| crystal | space group | system | method | remark | result | experiment |
|---|---|---|---|---|---|---|
| orthorhombic ScSrO | No. 63 | - | r²SCAN | - | E_f -2.09 eV atom⁻¹ | - |
| rhombohedral Ni₉ZrHf₂ | No. 166 | - | r²SCAN | - | ρ_calc 10.67 g/cm³; decomposition energy ΔEd (compound minus competing phases) 1 meV atom⁻¹; E_coh 5.50 eV atom⁻¹; electronic density of states at the Fermi level N(EF) 0.25 per eV per atom | - |
| orthorhombic Ru₂TiP₃ | No. 62 | no spin | r²SCAN+rVV10 | - | volume 14.3 Å3/atom | - |
| monoclinic AlScPdTe₅ | No. 12 | - | r²SCAN+rVV10 | - | E_f -0.70 eV atom⁻¹ | - |
| tetragonal MnKO₂ | No. 122 | - | r²SCAN | - | ρ_calc 3.62 g/cm³; decomposition energy ΔEd (compound minus competing phases) 118 meV atom⁻¹; E_coh 4.32 eV atom⁻¹ | - |
| monoclinic InAuBaO₄ | No. 13 | - | r²SCAN | - | E_f -1.52 eV atom⁻¹ | - |
| triclinic SnZnCuCrVMg | No. 1 | - | r²SCAN | - | volume 16.4 Å3/atom | - |
| monoclinic Mo₂ThInN₅ | No. 11 | - | r²SCAN | - | volume 12.6 Å3/atom | - |
| LiGeSe | C2/c | - | r²SCAN with spin-orbit coupling | - | r²SCAN bandgap Eg with SOC 0.00 eV | - |
| orthorhombic ordered GeSe₀.₈S₀.₂ | No. 62 | - | r²SCAN+rVV10 | - | E_f -0.24 eV atom⁻¹ | - |
| trigonal Pb₂Sb | No. 164 | no spin | r²SCAN+rVV10 | - | compression modulus 42 GPa | - |
| orthorhombic SnZrGe₂ | No. 74 | - | r²SCAN | - | E_f -0.40 eV atom⁻¹ | - |
| tetragonal Ru₆BaO₁₂ | No. 87 | - | r²SCAN | - | ρ_calc 6.73 g/cm³; decomposition energy ΔEd (compound minus competing phases) 14 meV atom⁻¹; E_coh 5.26 eV atom⁻¹; electronic density of states at the Fermi level N(EF) 0.29 per eV per atom | - |
| monoclinic Au₃CuNbAs₃ | No. 12 | - | r²SCAN+rVV10 | - | theoretical VBM–CBM gap 0.00 eV | - |
| orthorhombic TiCrF₇ | No. 20 | - | r²SCAN+U+rVV10 | - | maximum local magnetic moment 2.40 Bohr magnetons; magnetisation μ0M 0.00 T; ferromagnetic stabilization energy relative to the lowest competing magnetic order -3.9 meV per magnetic atom | - |
| trigonal SnZnCdSb₂Te(011̄2) | No. 156 | - | r²SCAN+rVV10 | - | surface energy σ 0.52 J m⁻² | - |
| orthorhombic Co₂Ni₂LaCa₃N₄ | No. 35 | - | GGA-PBEsol | - | E_f -0.77 eV atom⁻¹ | - |
| monoclinic RuYbSr₂O₆ | No. 14 | - | r²SCAN | - | maximum local magnetic moment 1.57 Bohr magnetons; magnetisation μ0M 0.00 T; ferromagnetic stabilization energy relative to the lowest competing magnetic order -29 meV per magnetic atom | ordered moment = 2.1 μB (for Ru, at 2 K, by neutron diffraction, on a powder) |
| orthorhombic TeS₂ | No. 18 | - | r²SCAN+rVV10 | - | compression modulus 17 GPa | - |
| cubic Be₁₃Si₃B₆C₂ | No. 217 | - | r²SCAN | - | theoretical VBM–CBM gap 0.67 eV | - |
| hexagonal MgCa₂O₃ | No. 194 | - | r²SCAN | - | ρ_calc 3.47 g/cm³; decomposition energy ΔEd (compound minus competing phases) 186 meV atom⁻¹; E_coh 5.35 eV atom⁻¹ | - |
| monoclinic AlNi₂BiO₆ | No. 4 | - | r²SCAN+U+rVV10 | the magnetic order is undecided | total magnetic moment per atom 0.00 μB/atom | - |
| orthorhombic Ga₂Fe₆B | No. 58 | - | revTPSS | - | E_f -0.12 eV atom⁻¹ | - |
| orthorhombic Ta₂TiScB₈(001) | No. 47 | - | r²SCAN | - | surface energy σ 3.49 J m⁻² | - |
| tetragonal Mn₁₃Si₁₁N₂₄ | No. 81 | - | r²SCAN | - | E_f -0.99 eV atom⁻¹ | - |
| trigonal VO₂F | No. 144 | - | r²SCAN | - | theoretical smallest direct gap 2.52 eV | - |
| rhombohedral Co₂BPSe₆ | No. 146 | compare: mixture | BEEF-vdW against the same mixture relaxed again | relaxed again to a c axis 7% longer than its try's | BEEF-vdW decomposition energy ΔEd (compound minus competing-phase mixture) -10 meV atom⁻¹ | - |
| rhombohedral CsI₂Cl | No. 160 | - | r²SCAN | - | ρ_calc 4.04 g/cm³; E_coh 2.23 eV atom⁻¹ | - |
| monoclinic CdTeS₃ | No. 14 | - | HSE | - | theoretical VBM–CBM gap 2.72 eV | - |
| Al4TaNb3O16 | Pm | - | r²SCAN | - | E_f -3.12 eV atom⁻¹ | - |
| trigonal Mg₅As₂Te₂ | No. 164 | - | r²SCAN+rVV10 | - | compression modulus 31 GPa | - |
| rhombohedral AlBe₂F₇ | No. 148 | - | r²SCAN | - | total magnetic moment per atom 0.00 μB/atom | - |